DFT results

compound & symmetry & case & theory & calculated bandgap energy [eV] & measured \\
\hline
orthorhombic InSbSe₃ & Cmc2₁ & +1.5% [100] uniaxial strain & GW (G0W0 from HSE06) & 0.7 & unstrained InSbSe3 (α, orthorhombic): band gap 1.1 eV \\
rhombohedral CdSn₄STe₄ & R3m & - & r2SCAN meta-GGA & 0.0 & - \\
wurtzite BeO & P63mc & +2% uniaxial strain along [1-100], other dimensions held & evGW0@r2SCAN & 10.9 & unstrained BeO (wurtzite, P63mc): band gap 10.6 eV \\
rutile SnO₂ & P4₂/mnm & +1.5% [001]/[110] shear strain & AM05 & 0.9 & unstrained SnO2 (P42/mnm): band gap 3.6 eV (bulk) \\